Calculated properties

LiOH·2H2O (Ama2, No. 40) was studied in r2SCAN+rVV10, where its volume equals 7.7 Å³/atom.
elpasolite-type K2NaGaF6 (Fm-3m, No. 225) was studied in r2SCAN+rVV10, where its density equals 3.48 g/cm³, its energy above competing phases equals -49 meV/atom and its cohesive energy equals 4.27 eV/atom.
Within r2SCAN+U+rVV10, Rb2FeCrBr6 (P2/m) is found to have a density of 4.31 g/cm³.
Within r2SCAN+rVV10, the barium titanium selenide BaTiSe3 (P63mc, No. 186) is found to have a calculated band gap of 0.00 eV. In the lab, BaTiSe3 (P31c) shows a band gap of 0.2 eV (lowest absorption edge in polarised infrared transmission).